DFT-PBEsol gives GeSiW₂ (space group P2/m, No. 10) (at the lattice parameters of Ti₂SiGe) a density of states N(E) averaged over approximately EF ± 0.2 eV of 0.807 states/eV per atom and a mean magnitude of the group velocity on the Fermi surface of 4.521 10⁵ m/s. LDA (VWN) predicts that Cu₃Ta (space group I4/mmm, No. 139) (at the lattice parameters of TaNi₃) has a density of states N(E) averaged over approximately EF ± 0.2 eV of 0.648 states/eV per atom and a mean magnitude of the group velocity on the Fermi surface of 3.573 10⁵ m/s. AM05 predicts that La2Ni4ZnGe3 (space group P-4m2) has a density of states N(E) averaged over approximately EF ± 0.2 eV of 0.678 states/eV per atom. DFT (r2SCAN) gives Ag₂AuZr (space group Pmm2, No. 25) a density of states N(E) averaged over approximately EF ± 0.2 eV of 0.571 states/eV per atom, a mean magnitude of the group velocity on the Fermi surface of 4.822 10⁵ m/s, an unscreened plasma energy averaged over polarisation directions of 4.870 eV and a ρ0λ averaged over transport directions of 11.69 10⁻¹⁶ Ω m². DFT-PBEsol gives A15 PtV₃ (+1.5% strain along [110], no Poisson relaxation) a density of states N(E) averaged over approximately EF ± 0.2 eV of 1.444 states/eV per atom, a strain energy of 3.533 meV atom⁻¹ and a stress along the uniaxial loading direction (positive for tension) of 5.378 GPa. DFT-PBEsol gives Ru₃Si₄W (space group R3, No. 146) (at the lattice parameters of WRu₃Ge₄) a density of states N(E) averaged over approximately EF ± 0.2 eV of 0.653 states/eV per atom. hybrid DFT (HSE06) predicts that AsBiSb₂Y₄ (space group Cmmm, No. 65) (-2.4% (001) biaxial strain) has a density of states N(E) averaged over approximately EF ± 0.2 eV of 0.096 states/eV per atom, a strain energy of 14.02 meV atom⁻¹ and an average in-plane stress (tensile positive) of -3.386 GPa. OFR2 predicts that HfN₂Ti (space group Pmmn, No. 59) has a density of states N(E) averaged over approximately EF ± 0.2 eV of 0.365 states/eV per atom. Experiment gives unstrained Ni0.5Pt0.5 (alloy, Fm-3m) an ordered moment of 0.28 μB (for Ni, magnetic diffuse neutron scattering). DFT (r2SCAN) gives NiPt (space group R-3m, No. 166) (+0.5% (11-20) biaxial strain) a density of states N(E) averaged over approximately EF ± 0.2 eV of 0.611 states/eV per atom, a mean magnitude of the group velocity on the Fermi surface of 5.492 10⁵ m/s, a near-EF spin polarization of -41.36 %, a maximum local spin moment of 0.991 μ_B, a strain energy of 0.848 meV atom⁻¹ and an average in-plane stress (tensile positive) of 1.992 GPa. HSEsol predicts that austenite GaMn₂Ni has a density of states N(E) averaged over approximately EF ± 0.2 eV of 0.116 states/eV per atom, a near-EF spin polarization of 98.85 % and a maximum local spin moment of 4.245 μ_B. DFT-PBEsol predicts that AgGaY₂ (space group P4/mmm, No. 123) (at the lattice parameters of Y₂CuGa) has a density of states N(E) averaged over approximately EF ± 0.2 eV of 0.701 states/eV per atom, a mean magnitude of the group velocity on the Fermi surface of 3.350 10⁵ m/s, an unscreened plasma energy averaged over polarisation directions of 3.647 eV, an in-plane Drude plasma frequency of 3.647 eV, a Drude ħω_p (c-axis component) of 3.646 eV and a ρ0λ averaged over transport directions of 16.19 10⁻¹⁶ Ω m². WC gives InPd₃ (space group Pm-3m, No. 221) (uniaxial strain ε = +0.8% along [110]) a density of states N(E) averaged over approximately EF ± 0.2 eV of 0.805 states/eV per atom, a mean magnitude of the group velocity on the Fermi surface of 3.534 10⁵ m/s, a strain energy of 0.322 meV atom⁻¹ and a stress along the uniaxial loading direction (positive for tension) of 0.828 GPa.